DFT results

1. SnBi2Se4 (R-3m, No. 166), start: r²SCAN: G0W0 from r²SCAN least direct gap by G0W0 from r2SCAN 0.53 eV, excess of the least direct gap over the band gap by G0W0 from r2SCAN 0.00 eV
2. chalcopyrite GaLiTe2, start: r²SCAN: G0W0 from r²SCAN least direct gap by G0W0 from r2SCAN 3.02 eV, excess of the least direct gap over the band gap by G0W0 from r2SCAN 0.07 eV [expt.: band gap 2.31 eV (chalcopyrite)]
3. KNa5P2 (Immm), start: r²SCAN: G0W0 from r²SCAN least direct gap by G0W0 from r2SCAN 0.73 eV, excess of the least direct gap over the band gap by G0W0 from r2SCAN 0.00 eV
4. ilmenite-type SnMgO3, start: r²SCAN: G0W0 from r²SCAN least direct gap by G0W0 from r2SCAN 5.59 eV, excess of the least direct gap over the band gap by G0W0 from r2SCAN 0.21 eV
5. Al4SiC4 (P63mc), start: r²SCAN: G0W0 from r²SCAN least direct gap by G0W0 from r2SCAN 2.92 eV, excess of the least direct gap over the band gap by G0W0 from r2SCAN 0.71 eV [expt.: smallest direct gap 3.2 eV (hexagonal wurtzite-type Al4SiC4, phase modulated spectroscopic ellipsometry)]
6. defect chalcopyrite Al2ZnSe4, start: r²SCAN: G0W0 from r²SCAN least direct gap by G0W0 from r2SCAN 3.97 eV, excess of the least direct gap over the band gap by G0W0 from r2SCAN 0.00 eV [expt.: band gap 3.68 eV (single crystal, 10 K, direct, from A exciton series limit, E||c, excitonic reflection spectra)]
7. Ba2Zr3Nb4O18 (P21/c): G0W0 from r²SCAN least direct gap by G0W0 from r2SCAN 5.31 eV, excess of the least direct gap over the band gap by G0W0 from r2SCAN 0.06 eV
8. RbErZnSe3 (Cmcm): G0W0 from r²SCAN (remark: 4f levels left out) least direct gap by G0W0 from r2SCAN 3.82 eV, excess of the least direct gap over the band gap by G0W0 from r2SCAN 0.00 eV
9. Ho2Ba3O6 (I4/mmm, No. 139): G0W0 from r²SCAN (remark: 4f levels left out) least direct gap by G0W0 from r2SCAN 4.41 eV, excess of the least direct gap over the band gap by G0W0 from r2SCAN 0.00 eV
10. ZnAg2GeTe2Se2 (P1, No. 1), start: r²SCAN: G0W0 from r²SCAN least direct gap by G0W0 from r2SCAN 1.08 eV, excess of the least direct gap over the band gap by G0W0 from r2SCAN 0.00 eV
11. Lu2Pb2O7 (Fd-3m, No. 227), start: r²SCAN: G0W0 from r²SCAN least direct gap by G0W0 from r2SCAN 2.47 eV, excess of the least direct gap over the band gap by G0W0 from r2SCAN 0.00 eV
12. RbTaB2O6 (Pmn21), start: r²SCAN: G0W0 from r²SCAN least direct gap by G0W0 from r2SCAN 6.56 eV, excess of the least direct gap over the band gap by G0W0 from r2SCAN 0.35 eV
13. Nb3LiO8 (P21/c, No. 14), start: r²SCAN: G0W0 from r²SCAN least direct gap by G0W0 from r2SCAN 4.87 eV, excess of the least direct gap over the band gap by G0W0 from r2SCAN 0.04 eV [expt.: band gap 3.76 eV (powder, diffuse reflectance)]
14. wolframite-type TaScO4 (P2/c, No. 13), start: r²SCAN: G0W0 from r²SCAN least direct gap by G0W0 from r2SCAN 6.37 eV, excess of the least direct gap over the band gap by G0W0 from r2SCAN 0.00 eV
15. CaP3 (C2/m), start: r²SCAN: G0W0 from r²SCAN least direct gap by G0W0 from r2SCAN 0.97 eV, excess of the least direct gap over the band gap by G0W0 from r2SCAN 0.11 eV
16. Al3GaO6 (P-1, No. 2), start: r²SCAN: G0W0 from r²SCAN least direct gap by G0W0 from r2SCAN 7.24 eV, excess of the least direct gap over the band gap by G0W0 from r2SCAN 0.19 eV [expt.: Al3GaO6 (alloy, R-3c): band gap 7.88 eV (film, XPS energy-loss onset)]
17. In2MgSe2S2 (R-3m, No. 166), start: r²SCAN: G0W0 from r²SCAN least direct gap by G0W0 from r2SCAN 2.59 eV, excess of the least direct gap over the band gap by G0W0 from r2SCAN 0.02 eV
18. BaAg2SiS4 (I222), start: r²SCAN: G0W0 from r²SCAN least direct gap by G0W0 from r2SCAN 2.63 eV, excess of the least direct gap over the band gap by G0W0 from r2SCAN 0.47 eV [expt.: BaAg2SiS4 (I-42m): smallest direct gap 2.7 eV (powder, diffuse reflectance)]
19. Mo2TeSe3 (P3m1, No. 156), start: r²SCAN: G0W0 from r²SCAN least direct gap by G0W0 from r2SCAN 1.26 eV, excess of the least direct gap over the band gap by G0W0 from r2SCAN 0.22 eV [expt.: Mo2TeSe3 (alloy, P63/mmc): optical gap 1.42 eV (1 layer, photoluminescence peak)]
20. wurtz-stannite SnCdLi2S4, start: r²SCAN: G0W0 from r²SCAN least direct gap by G0W0 from r2SCAN 3.76 eV, excess of the least direct gap over the band gap by G0W0 from r2SCAN 0.00 eV [expt.: band gap 3.26 eV (powder, diffuse reflectance)]
21. Ta4Ti3Sr2O18 (P21/c, No. 14), start: r²SCAN: G0W0 from r²SCAN least direct gap by G0W0 from r2SCAN 5.10 eV, excess of the least direct gap over the band gap by G0W0 from r2SCAN 0.10 eV
22. InAl3As4 (P-43m), start: r²SCAN: G0W0 from r²SCAN least direct gap by G0W0 from r2SCAN 2.47 eV, excess of the least direct gap over the band gap by G0W0 from r2SCAN 0.03 eV
23. GaScN2 (Pna21, No. 33), start: r²SCAN: G0W0 from r²SCAN least direct gap by G0W0 from r2SCAN 4.56 eV, excess of the least direct gap over the band gap by G0W0 from r2SCAN 0.00 eV
24. MoZrO5 (C2/c, No. 15), start: r²SCAN: G0W0 from r²SCAN least direct gap by G0W0 from r2SCAN 4.65 eV, excess of the least direct gap over the band gap by G0W0 from r2SCAN 0.08 eV
25. orthorhombic GaLaO3 (Pnma, No. 62): G0W0 from r²SCAN least direct gap by G0W0 from r2SCAN 5.92 eV, excess of the least direct gap over the band gap by G0W0 from r2SCAN 0.12 eV [expt.: band gap 4.4 eV]
26. TiTaSbO6 (Pna21), start: r²SCAN: G0W0 from r²SCAN least direct gap by G0W0 from r2SCAN 3.94 eV, excess of the least direct gap over the band gap by G0W0 from r2SCAN 0.12 eV
27. MgZnSi2As4 (I-4), start: r²SCAN: G0W0 from r²SCAN least direct gap by G0W0 from r2SCAN 2.04 eV, excess of the least direct gap over the band gap by G0W0 from r2SCAN 0.00 eV
28. cubic ZrOS, start: r²SCAN: G0W0 from r²SCAN least direct gap by G0W0 from r2SCAN 4.51 eV, excess of the least direct gap over the band gap by G0W0 from r2SCAN 0.69 eV
29. Ti3GeO8 (C222), start: r²SCAN: G0W0 from r²SCAN least direct gap by G0W0 from r2SCAN 4.21 eV, excess of the least direct gap over the band gap by G0W0 from r2SCAN 0.03 eV
30. tetragonal BiOBr (P4/nmm), start: r²SCAN: G0W0 from r²SCAN least direct gap by G0W0 from r2SCAN 3.91 eV, excess of the least direct gap over the band gap by G0W0 from r2SCAN 0.37 eV [expt.: smallest direct gap 3.0 eV (293 K, optical absorption)]
31. M-type TaLuO4, start: r²SCAN: G0W0 from r²SCAN least direct gap by G0W0 from r2SCAN 6.49 eV, excess of the least direct gap over the band gap by G0W0 from r2SCAN 0.14 eV
32. AlGa3N4 (Pm, No. 6), start: r²SCAN: G0W0 from r²SCAN least direct gap by G0W0 from r2SCAN 4.12 eV, excess of the least direct gap over the band gap by G0W0 from r2SCAN 0.00 eV [expt.: AlGa3N4 (alloy, P63mc): band gap 3.95 eV (film, 106 nm, 300 K, spectroscopic ellipsometry)]